Ni2ZrCoSi4 (Pmm2) (in the CoPtNi2Si4 lattice) was studied in PBEsol, where its calculated band gap equals 0.0 eV.
As measured, unstrained TaP (I41md) has a band gap of 0 eV (metallic, no gap). TaP (I41md) (-1.5% biaxial strain parallel to (100)) was studied in rMGGAC, where its calculated band gap equals 0.0 eV.
Experimentally, unstrained Zn2GeO4 (willemite, R-3) has a band gap of 4.6 eV. willemite-type Zn2GeO4 (-1% axial strain in the [0001] direction) was studied in r2SCAN, where its calculated band gap equals 2.7 eV.
Measurements on unstrained KSnAs (P63mc) find a band gap of 0.65 eV (powder, diffuse reflectance). Within PBEsol, KSnAs (P63mc) (+1% biaxial strain in the (10-10) plane) is found to have a calculated band gap of 0.4 eV.
CoPd2Re (I4/mmm) was studied in PBEsol+DMFT, where its calculated band gap equals 0.0 eV.
When unstrained Cu3N (Pm-3m) is measured, the band gap is 1.75 eV. cubic Cu3N ([001]–[110] shear strain: +1.8%) was studied in HSE06, where its calculated band gap equals 0.9 eV.
Within WC, AlCoMn2 (F-43m) (+1.5% biaxial strain parallel to (110)) is found to have a calculated band gap of 0.0 eV.
Within HSE12s, CdBAsO5 (P3121) (in the CaBAsO5 lattice) is found to have a calculated band gap of 3.6 eV.
Within AM05, ZnSiO3 (Ibam) (-2% uniaxial strain along [001]) is found to have a calculated band gap of 3.7 eV.
Within rev-vdW-DF2, Hf2VSe4Te2 (Cm) is found to have a calculated band gap of 0.0 eV.
Within AM05, YGaN2 (P3m1) (on the lattice of InGaN2) is found to have a calculated band gap of 1.7 eV.
Ta2Ti2Se7Te (Pm) was studied in r2SCAN+D3(BJ), where its calculated band gap equals 0.0 eV.
Within r2SCAN, W3FeS4 (P-1) (remark: doubtful: the gap is so narrow that the bands may be crossed or inverted) is found to have a calculated band gap of 0.1 eV.
Within PBEsol0, RuRbF6 (R-3m) is found to have a calculated band gap of 4.4 eV.
C3H12AlN (R3m) was studied in DD-r2SCANH, where its calculated band gap equals 9.0 eV.
Within HSE06, Cu3Au-type SnPd3 is found to have a calculated band gap of 0.0 eV.
MnNi3Lu2Ge4 (P-4m2) was studied in LDA, where its calculated band gap equals 0.0 eV.
Al4GaIr5 (P4/mmm) ([110]–[001] shear strain: +4.5%) was studied in r2SCAN, where its calculated band gap equals 0.0 eV.
AlCo2Nd2 (Immm) (at 20 GPa) was studied in PBEsol, where its calculated band gap equals 0.0 eV.
Within TM, gamma''-Ni3Nb (I4/mmm) is found to have a calculated band gap of 0.0 eV.
HgTaNi2 (P4/mmm) was studied in mBEEF, where its calculated band gap equals 0.0 eV.
TiPbGeO5 (C2/c) (at 4 GPa) was studied in HSE06, where its calculated band gap equals 3.0 eV.
Within HSE06, SnPbSe2 (P-1) is found to have a calculated band gap of 1.0 eV.
When C (diamond, Fd-3m) is measured, the band gap is 5.4 eV (300 K). C (C2/m) was studied in PBEsol, where its calculated band gap equals 3.5 eV.